DFT results

Gd2Cu2In in P4/mbm, tetragonal by HSE06 => density of electronic states g(E) within roughly 0.2 eV on either side of the Fermi level 0.420 states/eV per atom, maximum spin magnetic moment on a single atom 7.266 μ_B [observed: ordered moment 7 μB (for Gd, 2 K, saturation magnetisation per Gd)]
CsK5P2 in P3m1, on the lattice of RbK5P2 by HSE06 => computed minimum direct band gap 0.960 eV, directionally averaged hole effective mass (harmonic mean) 1.954 m₀
VFe2 in I4/mmm, tetragonal by r²SCAN (remark: doubtful) => mean atomic volume 12.3 Å^3/atom
Cs2SnBrCl3I2 in Aem2, orthorhombic by evGW0@r2SCAN => computed E_gap 3.74 eV
carborundum in P3m1, trigonal, +2% uniaxial strain parallel to [1-100] by mBJ => computed minimum direct band gap 3.790 eV [observed: unstrained SiC (cubic, F-43m): smallest direct gap 6.0 eV (300 K)]
YAuSnS3 in Cmcm, orthorhombic by HSE06 => computed minimum direct band gap 1.489 eV, directionally averaged hole effective mass (harmonic mean) 0.351 m₀
C10H16O5 in P1, triclinic, pressurized to 2 GPa by r2SCAN+D3(BJ) (remark: doubtful: the cell isn't fully relaxed) => mean atomic volume 7.2 Å^3/atom
Sc2MnAg in P4/mmm by r²SCAN => density of electronic states g(E) within roughly 0.2 eV on either side of the Fermi level 0.879 states/eV per atom, mean magnitude of the group velocity on the Fermi surface 3.305 10⁵ m/s, spin polarisation in the vicinity of the Fermi level -27.41 %, maximum spin magnetic moment on a single atom 2.856 μ_B
dinickel trisulfide in R-3m, rhombohedral, pressurized to 4.5 GPa by N12 => density of electronic states g(E) within roughly 0.2 eV on either side of the Fermi level 0.386 states/eV per atom
Cd2Hg2SSe3 in P3m1 by PBEsol => mean atomic volume 27.8 Å^3/atom
SrPdIn3Ga in Cm, monoclinic by r²SCAN => density of electronic states g(E) within roughly 0.4 eV on either side of the Fermi level 0.363 states/eV per atom
Mg4ZrAg5 in P4/mmm, tetragonal, under biaxial strain of -0.5% in the (110) plane by SevenNet-0 (machine-learned potential) => elastic strain energy 0.236 meV atom⁻¹, average of the two in-plane principal stresses (tension taken as positive) -0.402 GPa